Computed values

Stillinger-Weber (force field) predicts that the zinc cadmium sulfide Zn3CdS4 (P-43m) has an atomic volume of 21.1 Å^3/atom.

DFT (PBEsol) gives α-PbO2-type GeO2 an atomic volume of 9.2 Å^3/atom. As measured, GeO2 (P42/mnm) has a volume of 9.26 Å³/atom (diffraction).

rev-vdW-DF2 predicts that Cs2Pt3Se4 (Fmmm) has an atomic volume of 29.4 Å^3/atom.

optB88-vdW gives the calcium arsenide CaAs3 (C2/m) an atomic volume of 23.8 Å^3/atom. When CaAs3 (P-1) is measured, the volume is 22.86 Å³/atom (diffraction).

DFT (PBE) gives the lithium silver beryllium phosphide LiAgBe2P2 (P4mm) an atomic volume of 13.9 Å^3/atom.

SevenNet-0+D3(BJ) (machine-learned potential) gives the lithium tantalum niobium oxide Li2TaNbO6 (R3) an atomic volume of 10.7 Å^3/atom.

MS2 gives Ge2TeS (P4/mmm) an atomic volume of 22.9 Å^3/atom.

PET-MAD-S 1.6+D3(BJ) (machine-learned potential) gives Hf3ZrSSe7 (Cm) an atomic volume of 24.9 Å^3/atom.

optB88-vdW predicts that the cesium yttrium cadmium nitride CsYCdN2 (P222) has an atomic volume of 25.7 Å^3/atom.

PET-MAD-S 1.6 (machine-learned potential) gives the hafnium titanium silicide HfTiSi4 (Amm2) an atomic volume of 15.1 Å^3/atom.

DFT (PBEsol) predicts that rhombohedral NaNbO3 (R3c) has an atomic volume of 11.9 Å^3/atom. In the lab, it shows a volume of 11.93 Å³/atom (84 K, diffraction).

PET-OMAD-S (machine-learned potential) gives Al4PAs3 (Pmm2) an atomic volume of 22.2 Å^3/atom.

DFT (PBEsol) predicts that hcp Cd (P63/mmc) has an atomic volume of 21.0 Å^3/atom. In experiments on Cd (P63/mmc), the volume is 21.59 Å³/atom (diffraction).

r2SCAN+rVV10 gives α-Sn (Fd-3m) an atomic volume of 34.9 Å^3/atom. In experiments on it, the volume is 34.19 Å³/atom (diffraction).

DFT (PBEsol) gives the magnesium tin arsenide MgSnAs2 (R3m) an atomic volume of 27.6 Å^3/atom.

DFT (PBEsol) predicts that HfTiN2 (P4/mmm) has an atomic volume of 10.4 Å^3/atom.

PET-OMAD-S (machine-learned potential) predicts that the tantalum vanadium nitride TaV5N6 (P-62m) has an atomic volume of 8.7 Å^3/atom.

DFT (LDA) predicts that Sr2ZrTiO6 (P4/mmm) has an atomic volume of 12.6 Å^3/atom.

SevenNet-l3i5 (machine-learned potential) gives the gallium scandium oxide GaSc3O6 (R3) an atomic volume of 11.5 Å^3/atom.

DFT (LDA) predicts that rhombohedral Sb2Se3 (R-3m) has an atomic volume of 25.6 Å^3/atom. Experimentally, Sb2Se3 (Pnma) has a volume of 26.92 Å³/atom (diffraction).

MACE-MPA-0+D3(BJ) (machine-learned potential) predicts that MoSe2 (P21/m) has an atomic volume of 20.2 Å^3/atom.

DFT (PBEsol) gives HgTe (F-43m) an atomic volume of 34.6 Å^3/atom. In experiments on it, the volume is 33.85 Å³/atom (diffraction).

DFT (PBEsol) gives intermetallic Ta3ZrNb2Sn2 (Pmm2) an atomic volume of 18.7 Å^3/atom.

SevenNet-l3i5 (machine-learned potential) gives the zirconium vanadium telluride ZrVTe8 (P422) an atomic volume of 32.1 Å^3/atom.